Simulation summary

When cubic AlP is calculated with SCAN, the E_form is -0.8 eV/atom. As measured, AlP (F-43m) has a formation enthalpy of -39.8 kcal/mol (298 K).
We ran rev-vdW-DF2 on M'-YTaO4 and found that its E_form is -3.5 eV/atom. Experimentally, it has a formation enthalpy of -2067 kJ/mol (M' monoclinic, powder, 298 K, oxide melt solution calorimetry with literature oxide enthalpies).